Simulation summary

With HSE06+D3, we obtain for F in #166 (8 GPa) (remark: doubtful: two programs disagree under rVV10) a unit-cell edge length a of 2.734 Å, a c of 9.986 Å, a nearest-neighbor distance averaged over all atoms of 1.384 Å, a smallest first-neighbour distance of fluorine of 1.384 Å, a distance from F to its farthest first-shell neighbor of 1.384 Å and a relative volume change of -33.30 %.

Calculations on BaNiO3 in P63mc with GGA-PBEsol yield a unit-cell edge length a of 5.607 Å, a c of 4.790 Å, a density ρ of 6.213 g/cm³, a nearest-neighbor distance averaged over all atoms of 2.058 Å, a smallest first-neighbour distance of nickel of 1.869 Å and a distance from Ni to its farthest first-shell neighbor of 1.872 Å. Experimentally, it has a = 5.631, c = 4.808 Å (diffraction).

With GGA-PBEsol, we obtain for CePt2Zn3 in P6/mmm a unit-cell edge length a of 5.263 Å, a c of 4.280 Å, a density ρ of 11.75 g/cm³, a nearest-neighbor distance averaged over all atoms of 2.694 Å, a smallest first-neighbour distance of zinc of 2.625 Å and a distance from Zn to its farthest first-shell neighbor of 2.631 Å.

Calculations on NbMo3Se7Te in P3m1 (+2% biaxial strain in the (0001) plane) with r2SCAN+D3(BJ) yield a unit-cell edge length a of 3.438 Å, a c of 25.85 Å, a density ρ of 6.659 g/cm³, a nearest-neighbor distance averaged over all atoms of 2.576 Å, a smallest first-neighbour distance of tellurium of 2.715 Å and a distance from Te to its farthest first-shell neighbor of 2.715 Å.

Calculations on Chevrel-phase NpMo6Se8 in R-3 with GGA-PBEsol yield a unit-cell edge length a of 9.250 Å, a c of 11.85 Å, a density ρ of 8.198 g/cm³, a nearest-neighbor distance averaged over all atoms of 2.543 Å, a smallest first-neighbour distance of selenium of 2.503 Å and a distance from Se to its farthest first-shell neighbor of 2.995 Å. When it is measured, a = 9.45, c = 11.91 Å (rhombohedral, hexagonal axes).

Calculations on BeCuGaSe3 in #9 (under biaxial strain of +1% in the (001) plane) with HSE yield a unit-cell edge length a of 6.747 Å, a unit cell dimension b of 11.69 Å, a c of 6.654 Å, a density ρ of 5.096 g/cm³, a nearest-neighbor distance averaged over all atoms of 2.292 Å and a smallest first-neighbour distance of beryllium of 2.209 Å.

With HSE, we obtain for PtI2Br in C2/c (-1% biaxial strain in the (001) plane) a unit-cell edge length a of 7.213 Å, a unit cell dimension b of 12.03 Å, a c of 13.29 Å, a density ρ of 6.243 g/cm³, a nearest-neighbor distance averaged over all atoms of 2.539 Å and a smallest first-neighbour distance of iodine of 2.610 Å.

Calculations on CaO6Br2 in #15 with r²SCAN yield a unit-cell edge length a of 11.57 Å, a unit cell dimension b of 7.727 Å, a c of 7.738 Å, a density ρ of 3.609 g/cm³, a nearest-neighbor distance averaged over all atoms of 1.756 Å and a β (conventional cell) of 128.1 °.